- delafossite AgInO2 (R-3m), at 10 GPa: PET-OMAD-S (machine-learned potential) V/N 13.6 Å³/atom; vs experimental value: AgInO2 (R-3m) at ambient pressure: volume = 14.63 Å³/atom (diffraction)